First-principles data

We ran HSE06 on Mg2Zn3SSe4 in R3m and found that its lattice constant a is 4.050 Å, its lattice constant c is 49.96 Å, its density is 4.161 g/cm³ and its mean distance to the nearest neighbour is 2.458 Å. We ran HSE06+D3 on S in Cmcm (at 1.5 GPa) and found that its lattice constant a is 9.350 Å, its lattice constant b is 5.110 Å, its lattice constant c is 3.796 Å, its density is 2.348 g/cm³, its mean distance to the nearest neighbour is 1.859 Å and its shortest distance from S to its first shell of neighbours is 1.859 Å. In experiments on S (rhombic, Fddd) at ambient pressure, the density is 2.08 g/cm³. When BeNa2SiTeSe3 in P1 is calculated with PET-MAD-S 1.6 (machine-learned potential), the volume is 25.0 Å³ per atom. We ran LDA on MgCdY6Sn4 in P4/mmm and found that its density of states within about 0.4 eV of the Fermi level is 0.808 states/eV per atom. When cubic cuprous nitride ((110)-plane biaxial strain: +0.8%) is calculated with LC-ωPBE, the calculated band gap is 4.87 eV. In the lab, unstrained Cu3N (Pm-3m) shows a band gap of 1.75 eV. We ran HSE03 on ZrTiV3Ir in R3m and found that its volume is 15.5 Å³ per atom. When NpCo2 in Fd-3m is calculated with PBEsol (remark: doubtful), the spin polarisation near the Fermi level is 58.83 %. We ran EAM (force field) on TaPt6Pb in Cmmm (P4/mmm order) and found that its volume is 17.6 Å³ per atom. When Hf2VGe2 in P4/mbm is calculated with PET-OMat-S (machine-learned potential) (remark: without LO-TO splitting), the top optical phonon is 273 cm⁻¹. We ran HSE06 on MoPt2Se5Te in Cm (ε_[010] = +1.5%, uniaxial) and found that its calculated band gap is 0.47 eV. We ran r²SCAN+rVV10 on CrP2Se6 in R3 (under biaxial strain of +3% in the (0001) plane, other dimensions fixed) and found that its net moment is 0.22 μB per atom. When Mg4IrPdIn2 in P-6m2 is calculated with r²SCAN, the density is 6.644 g/cm³, the mean distance to the nearest neighbour is 2.718 Å, the lattice constant a is 4.621 Å, the lattice constant c is 8.454 Å and the mean distance from the Pd site to its 11 nearest neighbours is 2.908 Å. When KNi2Te2 in I4/mmm is calculated with r²SCAN, the volume is 23.9 Å³ per atom. We ran r²SCAN+D3(BJ) on C12H12Cl4N2Pt in P-1 and found that its volume is 11.4 Å³ per atom. As measured, C12H12Cl4N2Pt (P-1) has a volume of 11.68 Å³/atom (173 K, diffraction). When AgNCO in R3m (fixed NaNCO cell) is calculated with PBEsol, the mean electron mass is 0.69 electron masses. We ran MACE-MPA-0 (machine-learned potential) on Ti3Cr2 in R-3m and found that its elastic constant C44 is 51.66 GPa, its Poisson's ratio (Hill average) is 0.345, its longitudinal speed of sound in a polycrystal is 5.847 km/s, its transverse speed of sound in a polycrystal is 2.847 km/s and its elastic Debye temperature is 390.1 K.